## Ga16Pb7Se16Te16Zn (No. 1)
HSEsol results
computed bandgap: 1.78 eV

## Ag2BInSe4 (No. 82)
an optimally tuned hybrid with spin-orbit coupling results
computed bandgap: 1.84 eV

## magnesium metaborate (No. 60)
r2SCAN results
computed bandgap: 5.90 eV

## Al7Ga24N32Sb (No. 1), no spin
r2SCANh results
computed bandgap: 1.57 eV

## O12TeW3 (No. 1)
an optimally tuned hybrid with spin-orbit coupling results
computed bandgap: 3.70 eV

## CaIn4Pd (No. 63)
r2SCAN results
computed bandgap: 0.00 eV

## ordered MgSe0.2S0.8 (No. 139)
DD-r2SCANH with spin-orbit coupling results
computed bandgap: 4.31 eV

## LaMgRu (C2/m)
r2SCAN results
computed bandgap: 0.00 eV

## Pt2Sc2O7 (Fd-3m)
B3LYP results
computed bandgap: 3.75 eV

## ordered CdSn0.125Ge0.875P2 (No. 82)
r2SCANh results
computed bandgap: 1.70 eV

## Ba2CrO4 (P21/c)
HSE06 results
computed bandgap: 3.36 eV

## CaO6Sr2Te (No. 14)
HSE06 results
computed bandgap: 5.48 eV
lab value: band gap 3.75 eV (monoclinic double perovskite, ceramic, UV-vis diffuse reflectance)

## Dy3TaO7 (C2221)
HSE06 results
remark: 4f levels left out
computed bandgap: 5.11 eV

## V8GaC4 (P63/mmc)
r2SCAN results
computed bandgap: 0.00 eV

## Hg2W2O7 (P2/c)
HSE06 results
computed bandgap: 3.12 eV

## LiAg16Cu7P8S32 (I-4)
r2SCAN results
computed bandgap: 1.56 eV